First-principles data

## MgCd$_{2}$ZnSb$_{4}$ (P2$_{1}$)
HSE06 results
formation energy from the elements: -0.16 eV/atom

## IrTaO$_{4}$ (P2$_{1}$2$_{1}$2)
r2SCANh results
formation energy from the elements: -2.08 eV/atom

## Mg$_{2}$CdZnS$_{4}$ (I-42m)
r2SCAN results
formation energy from the elements: -1.27 eV/atom

## Tl$_{6}$Ti$_{2}$O$_{6}$S (C2/m)
r2SCAN+rVV10 results
formation energy from the elements: -1.73 eV/atom

## Mg3ZnO4 (Pm-3m)
r2SCAN results
formation energy from the elements: -2.62 eV/atom

## MgGaSiAs$_{3}$ (Cc)
r2SCAN+rVV10 results
formation energy from the elements: -0.38 eV/atom

## Pb$_{5}$Cu$_{2}$Se$_{6}$ (P4mm)
HSE06 results
formation energy from the elements: -0.48 eV/atom

## PoTe (P2)
r2SCAN+rVV10 results
formation energy from the elements: -0.01 eV/atom

## β-BiAsO$_{4}$
r2SCAN results
formation energy from the elements: -1.43 eV/atom
lab value: BiAsO4 (phase not stated): formation enthalpy -1.3736 eV/atom (298.15 K)

## LiCaN (Pnma)
r2SCAN results
formation energy from the elements: -0.78 eV/atom
lab value: formation enthalpy -217 kJ/mol (powder, high-temperature oxide melt drop solution calorimetry)

## Pd4TeSe3 (R3m)
rev-vdW-DF2 results
formation energy from the elements: -0.20 eV/atom

## CsCu$_{2}$NbTe$_{4}$ (C2)
r2SCAN+rVV10 results
formation energy from the elements: -0.59 eV/atom